Simulation summary

Al–V_O pair (threefold O site) in ZrO2 at Δμ(O) = −4 eV was studied in VASP (PBEsol, Makov-Payne) (remark: Fermi level 2 eV below the conduction edge), where its ΔE_f equals 1.28 eV.
Ba2Ge(100) surface (space group Pnma) was studied in r2SCAN+rVV10, where its specific surface energy equals 0.62 J/m^2.
ScZrNi2Pb2(0001) surface (space group R3m) was studied in r2SCAN (remark: on the Sc side of (0001), nearest to Ni), where its r2SCAN dissociative adsorption energy of CH4 (adjacent fragments) equals -0.51 eV.
BaRe2P2 (space group I4/mmm) was studied in r2SCAN, where its total magnetic moment per atom equals 0.00 μB per atom.
Within RPBE, MgPtIn(101) surface (space group Pnma) is found to have an E_ad of H using RPBE of 0.02 eV, an energy of adsorption of CH3 (GGA-RPBE) of 0.72 eV and a difference in adsorption energy (H minus CH3) calculated with the RPBE functional of -0.70 eV.
HgPo (space group F-43m) was studied in r2SCAN+rVV10, where its theoretical density equals 8.95 g/cm³, its energy of cohesion equals 1.62 eV atom⁻¹ and its N(E_F) equals 0.018 per eV per atom. Measurements on HgPo (halite type, Fm-3m) find a density of 11.1 g/cm³.
Within r2SCAN+rVV10, AgBiO2 (space group P2_1/m) is found to have a theoretical density of 8.33 g/cm³, a decomposition energy ΔE_d (compound minus competing phases) of 26 meV/atom and an energy of cohesion of 3.73 eV atom⁻¹.
Within optB86b-vdW, NbReSe4 (space group Pmn21) is found to have a mean atomic volume of 21.4 A^3/atom.
Within r2SCAN, KBiF4 (space group I4_1/amd) is found to have a total magnetic moment per atom of 0.00 μB per atom.
Si3As2 (space group C2/m) was studied in r2SCAN, where its formation enthalpy equals -0.06 eV atom⁻¹.
AlAs with 45% GaAs, doped with 10^19.55 cm⁻³ C, grown at 900 °C with anion share 0.7 was studied in VASP (PBEsol with hybrid band edges), where its log10 of the p-type carrier density in 1/cm³ equals 18.58, its log10(compensating charge concentration [cm^-3]) equals 19.02, its log10 concentration at the solubility limit (at./cm³) equals 14.91 and its supersaturation Δμ equals 1.36 eV.
columbite TiO2 was studied in r2SCAN, where its theoretical bandgap equals 3.04 eV. When TiO2 (Pbcn) is measured, the band gap is 3.18 eV (powder, nanostructure, valence-loss EELS and UV-VIS diffuse reflectance).
Within PBE+U, Mo(100)|CaO|MnO|MgO at −1% strain is found to have a surface work function of 2.45 eV, an ordering energy of 37.0 meV, a stress–thickness product σ_f·t_f of -6.87 N/m and a work of separation of 1.58 J/m^2.
SrHgP2S6(0001) surface (space group P312) was studied in r2SCAN+rVV10, where its ionisation energy I at the semilocal level equals 6.71 eV and its χ (semilocal DFT) equals 4.93 eV.
ReTeSe (space group P-1) was studied in HSE06, where its theoretical bandgap equals 1.21 eV.
Within r2SCAN+rVV10, Ti3As2S6 (space group R-3m) is found to have a theoretical density of 3.65 g/cm³, a decomposition energy ΔE_d (compound minus competing phases) of 6 meV/atom, an energy of cohesion of 4.81 eV atom⁻¹ and a N(E_F) of 0.14 per eV per atom.
Within our DFT code (PBE), Pt supported on Rh-covered Ir(111) at 150°C under an external strain of +2% is found to have an ε_d − E_F of -2.44 eV, a lowest second-layer exchange energy of 0.42 eV, a M–CO stretching frequency of atop CO of 482 cm⁻¹, a desorption temperature T_des of 400 K and a θ_CO of 0.51 ML.
Within r2SCAN, ErPt(211) surface (space group Pnma) is found to have a specific surface energy of 1.36 J/m^2.
As- and In-doped ZnTe (N_As = 10^19.87 cm⁻³, N_In = 10^18.7 cm⁻³, T_growth = 1000 °C, anion share = 0.34) was studied in HSE (33% exchange) defect energies with mass action, where its log10 of the p-type carrier density in 1/cm³ equals 19.82, its log10(compensating charge concentration [cm^-3]) equals 18.39, its log10 concentration at the solubility limit (at./cm³) equals 19.67 and its supersaturation Δμ equals 0.112 eV.
gallium-doped Ge–50% Si alloy grown at 700 °C with a dopant concentration of 10^20 cm⁻³ was studied in our DFT code (r2SCAN) (remark: an upper limit), where its log10(compensating charge concentration [cm^-3]) equals 12.
knock-on displacement of Cd in GaP at a strain of +1.5% was studied in PBEsol with the dimer method, where its barrier for return to the original site equals 0.179 eV.
Within vdW-DF-cx, KIF6 (space group R-3) is found to have a total magnetic moment per atom of 0.00 μB per atom.
HfTeSe (space group P3m1) was studied in optB86b-vdW, where its formation enthalpy equals -1.07 eV atom⁻¹.
HfO2: polar orthorhombic HfO2 with 1 C and 1 Zr added, and 1 Hf and 2 O removed, in charge state +2, structure 1e5ea7 was studied in our DFT code (PBEsol), where its E − E_initial equals 0.94 eV.
Within DD-RSH-CAM, LiMgCl3 (space group P-31m) is found to have a theoretical E_g (DD-RSH-CAM) of 9.02 eV.
Within r2SCAN+rVV10, ReTeS (space group F-43m) is found to have a theoretical bandgap of 0.27 eV.
Within Tsu-Esaki tunnelling with the PBEsol/HSE06 barrier and PBEsol band mass, HfN on 2.6 nm HfO2 and 0.4 nm SiO2, oxygen plane with 2 N is found to have a log10 gate leakage of -3.96 A/cm².
NiAs-type PtSn (space group P6_3/mmc) was studied in r2SCAN, where its theoretical density equals 12.83 g/cm³, its decomposition energy ΔE_d (compound minus competing phases) equals -82 meV/atom, its energy of cohesion equals 5.04 eV atom⁻¹ and its N(E_F) equals 0.34 per eV per atom. When it is measured, the density is 13.18 g/cm³ (niggliite, nickeline group).
Within PBE, CsIr2Si2 (space group I4/mmm) is found to have a theoretical density of 7.73 g/cm³, a decomposition energy ΔE_d (compound minus competing phases) of 122 meV/atom, an energy of cohesion of 5.32 eV atom⁻¹ and a N(E_F) of 0.54 per eV per atom.
Within r2SCAN+rVV10, Cs2SnBrF5(112) surface (space group I4mm) is found to have a specific surface energy of 0.18 J/m^2.
Si4O7(O2) (space group P1) (spin polarization neglected) was studied in r2SCAN, where its formation enthalpy equals -2.66 eV atom⁻¹.
Th3C2N(01-12) surface (space group P-3m1) was studied in r2SCAN, where its work function φ equals 2.16 eV.